With r²SCAN, we obtain for MoBiO₄ [Pnc2] a spin polarisation near the Fermi level of 92.29 % and a largest spin moment on one atom of 0.549 μB.
With r²SCAN, we obtain for Be replacing Si (Be(Si)) in Co₃Si [P6₃/mmc] (1 in 6) a spin polarisation near the Fermi level of -61.89 % and a largest spin moment on one atom of 1.683 μB.
Calculations on the (100) surface of RhCo2Ni [I4/mmm] (3.6 Å film) with GGA-PBEsol yield a spin polarisation near the Fermi level of -69.42 % and a largest spin moment on one atom of 1.993 μB.
With BEEF-vdW, we obtain for MgCo2O3 [Immm] (remark: not the ground state; doubtful) a spin polarisation near the Fermi level of -73.48 %.
With BLYP, we obtain for a (110)-oriented MgMnAu₂ surface [P4/mmm] (6.8 Å film) (remark: doubtful) a spin polarisation near the Fermi level of -39.76 %.
As measured, UPtGa5 (P4/mmm) has an ordered moment of 0.25 μB (tetragonal, for U). Calculations on UPtGa₅ [P4/mmm] with DFT-LDA (remark: not the ground state; doubtful) yield a spin polarisation near the Fermi level of 29.21 % and a largest spin moment on one atom of 0.710 μB.
With GGA-PBEsol, we obtain for Co replacing Cu (Co(Cu)) in AuCu₃ [P6₃/mmc] (1 in 18) a spin polarisation near the Fermi level of -25.17 % and a largest spin moment on one atom of 1.336 μB.
With GGA-PBEsol, we obtain for neutral Os on the U site (Os(U)) in UOs₃B₂ [P6/mmm] (36-atom cell) a spin polarisation near the Fermi level of 13.20 %.
Calculations on a (010)-oriented Sc₆IrCo₅ surface [Cmmm] (19.7 Å film) with r²SCAN (remark: doubtful) yield a spin polarisation near the Fermi level of -10.09 %.
With TM, we obtain for ZrVTe₄ [P2/m] a spin polarisation near the Fermi level of 55.89 % and a largest spin moment on one atom of 1.514 μB.
Calculations on Mg₄MnNi₇ [Cmm2] (close pair) with DFT-LDA (remark: doubtful) yield a spin polarisation near the Fermi level of -0.29 % and a net spin moment of the cell of 6.037 μB.
Calculations on Ta replacing Mg (Ta(Mg)) in MgV₂O₄ [I4₁/amd] (1 in 4) with r²SCAN+D3(BJ) (remark: not the ground state) yield a spin polarisation near the Fermi level of 96.06 %, a net spin moment of the cell of 19 μB and a largest spin moment on one atom of 1.989 μB.
With SCAN+rVV10, we obtain for P substituting for C (next to 3 V and 3 Zr) in Zr3VIn2C2 [P3m1] (1 in 8) a spin polarisation near the Fermi level of -1.37 % and a largest spin moment on one atom of 1.548 μB.
Experiment gives ErIr2Si2 (I4/mmm) an ordered moment of 8.76 μB (for Er, neutron diffraction and Mössbauer study). With HSE12s, we obtain for ErIr2Si2 [I4/mmm] a spin polarisation near the Fermi level of 2.21 % and a largest spin moment on one atom of 3.030 μB.
Calculations on MnCo2Sn [Fm-3m] with GGA-PBEsol (remark: doubtful: the average over energy may be far from the value at the Fermi level itself, and can even change the other way) yield a spin polarisation near the Fermi level of 48.94 %.
Calculations on a (110)-oriented CoNi₅Cu₄ surface [P4/mmm] (3.5 Å film) with r²SCAN (remark: doubtful) yield a spin polarisation near the Fermi level of -77.09 %.
Calculations on Ti replacing Ta (Ti(Ta)) (site 1 of 2) in Ta₄Cr₃C₇ [R3] (1 in 8) with r²SCAN yield a spin polarisation near the Fermi level of 24.74 % and a largest spin moment on one atom of 2.344 μB.
Calculations on VSnPt₂Se₈ [C2/m] with DFT-LDA (remark: doubtful: differences from other cells or methods may come from unequal k-meshes, smearings or other settings) yield a spin polarisation near the Fermi level of 43.22 %.
Calculations on TaVPd₆ [P4/mmm] with HSE (remark: doubtful: the average over energy may be far from the value at the Fermi level itself, and can even change the other way) yield a spin polarisation near the Fermi level of 55.80 %.
Calculations on Se replacing P (Se(P)) (site 1 of 4) in CrSi₄P₄ [P1] (1 in 16) with GGA-PBEsol (remark: doubtful: the average over energy may be far from the value at the Fermi level itself, and can even change the other way) yield a spin polarisation near the Fermi level of -78.77 %.
With r²SCAN+D3(BJ), we obtain for a freestanding sheet of VSb₃Se₈ [R3̄m] (1 layer) (remark: doubtful) a spin polarisation near the Fermi level of -1.31 %.
With mBEEF, we obtain for a neutral Ti-on-Nb antisite in Y2TiNbSi2 [P-4m2] (24-atom cell) (remark: doubtful: the cells may be in different spin or electronic states, so their differences needn't come from the stated change) a spin polarisation near the Fermi level of 24.15 % and a net spin moment of the cell of 1.1 μB.
Calculations on a (100) film of Ti2Pd2In (about 11 Å thick (on the ordered crystal's own axes), with Pt for the outermost Pd) with HSE yield a spin polarisation near the Fermi level of 14.56 % and a largest spin moment on one atom of 1.101 μB.
With r²SCAN+D3(BJ)-ATM, we obtain for the neutral Cu interstitial (Cuᵢ) in BaAg₂IrF₈ [P2/m] (36-atom cell) a spin polarisation near the Fermi level of -47.85 %, a net spin moment of the cell of 1.992 μB and a largest spin moment on one atom of 0.451 μB.
With HSE, we obtain for Pb replacing Ag (Pb(Ag)) (next to 4 Ag, 5 Co and 3 Cu) in Co₂Ag₂Cu₃ [Cm] (1 in 10) (remark: doubtful: the cells may be in different spin or electronic states, so their differences needn't come from the stated change) a spin polarisation near the Fermi level of -14.75 %, a net spin moment of the cell of 19.16 μB and a largest spin moment on one atom of 2.033 μB.
With r²SCAN+rVV10, we obtain for the neutral Cu interstitial (Cuᵢ) in IrCoPbO₆ [P312] (27-atom cell) a spin polarisation near the Fermi level of -12.47 %, a net spin moment of the cell of 5.355 μB and a largest spin moment on one atom of 0.647 μB.
With r²SCAN, we obtain for As replacing Se (As(Se)) (8-fold site) in CmSe₂ [P4/nmm] (1 in 16) (remark: doubtful) a spin polarisation near the Fermi level of 5.94 % and a net spin moment of the cell of 55.65 μB.
Calculations on a (100)-oriented VGa₃ surface [I4/mmm] (3.7 Å film) with GGA-PBEsol (remark: doubtful) yield a spin polarisation near the Fermi level of 7.98 %.
Calculations on neutral Fe on the Ta site (Fe(Ta)) in TaRu₂Fe [Fm3̄m] (32-atom cell) with r²SCAN yield a spin polarisation near the Fermi level of -12.80 %, a net spin moment of the cell of 41.58 μB and a largest spin moment on one atom of 3.413 μB.
Calculations on Mn2RhAuSb2 [P-4m2] with LAK yield a spin polarisation near the Fermi level of 30.81 % and a largest spin moment on one atom of 4.216 μB.
Calculations on ScCu₂O₄ [C2/c] with r²SCAN yield a spin polarisation near the Fermi level of 89.42 % and a largest spin moment on one atom of 0.349 μB.
Calculations on a freestanding sheet of NiI₃ [R3̄] (1 layer) with DFT-LDA yield a spin polarisation near the Fermi level of 86.77 % and a largest spin moment on one atom of 0.623 μB.